DFT results

* CdSSe₂ [C2/m]: revTPSS density of states within about 0.4 eV of the Fermi level 0.105 states/eV per atom
* SnTeSe [P-3m1], 2 + 2 superlattice: rev-vdW-DF2 density of states within about 0.4 eV of the Fermi level 0.598 states/eV per atom
* CsRbH₂Te₂ [P2₁/m], superlattice period 2 + 2: HSE06 hybrid DFT calculated band gap 3.33 eV
* Zn₂Cd₂SSeTe₂ [C2], superlattice period 1 + 1: PET-MAD-S 1.6+D3(BJ) (machine-learned potential) elastic Debye temperature 208.7 K
* Fe₃CoAl₂In₂ [P4mm], superlattice period 2 + 2: PBEsol+DMFT largest lasting moment of a d shell in the paramagnet 1.880 μB, largest instantaneous moment of a d shell 2.297 μB, mass enhancement of the quasiparticles 3.618
* InGaAl₂Sb₂As₂ [P222], superlattice period 2 + 2: OFR2 (remark: doubtful: it includes the strain energy of another functional's geometry) energy of formation 0.01 eV/atom
* Ti₂ZnN [Cmcm]: SevenNet-0 (machine-learned potential) energy of formation -1.12 eV/atom
* LaZrP₂ [R-3m]: HSE06 hybrid DFT (remark: doubtful: it includes the strain energy of another functional's geometry) energy of formation -1.64 eV/atom
* Mg₂Au₄AlGa [P-3m1], superlattice period 1 + 1: WC density of states within about 0.4 eV of the Fermi level 0.223 states/eV per atom
* Ir₄SiGe [Pmc2₁], superlattice period 1 + 1: DFT (PBEsol) energy of formation -0.30 eV/atom
* Cu₂SnSb [P-6m2]: PET-MAD-S 1.6 (machine-learned potential) volume 19.0 Å³/atom
* zinc metasilicate [R3c]: LAK volume 8.5 Å³/atom; vs lab value: ZnSiO3 (C2/c): volume 11.05 Å³/atom (diffraction)
* Ti₃Sn [Pm-3n]: DFT (PBEsol) volume 17.3 Å³/atom
* molybdenum disulphide [R-3m]: rev-vdW-DF2 density of states within about 0.4 eV of the Fermi level 0.445 states/eV per atom
* AlGaTeSSe [Pc], superlattice period 2 + 2: r2SCAN meta-GGA volume 28.8 Å³/atom
* YGaGe [P2/c], 2 + 2 superlattice: PET-OMAD-S (machine-learned potential) bulk modulus 71 GPa
* Co4Pt2Cu3Ni3 [Pmc21], 2 + 2 superlattice: DFT (PBEsol) calculated band gap 0.00 eV
* Ti2Pd2SiGe [Pmc21], 4 + 4 superlattice: PET-OMat-S (machine-learned potential) energy of formation -0.77 eV/atom
* Nb₂CrIr [P4/mmm]: BLYP calculated band gap 0.00 eV
* La₂AlFeO₆ [R-3m], superlattice period 2 + 2: vdW-DF2 (remark: doubtful: it includes the strain energy of another functional's geometry) energy of formation -3.12 eV/atom
* CsZnP [P6₃/mmc]: PET-OMAD-S (machine-learned potential) volume 27.4 Å³/atom
* Pd₄NiCu₃ [P4/mmm]: DFT (PBEsol) volume 12.9 Å³/atom
* BaRh₃Pb₂ [P6/mmm]: DFT (PBEsol) volume 21.6 Å³/atom
* RuSi₂ [P4/mmm]: rMS-RPBEl energy of formation -0.42 eV/atom; vs lab value: RuSi2 (phase not stated): formation enthalpy -16 kcal/mol, or -0.231 eV/atom (298 K)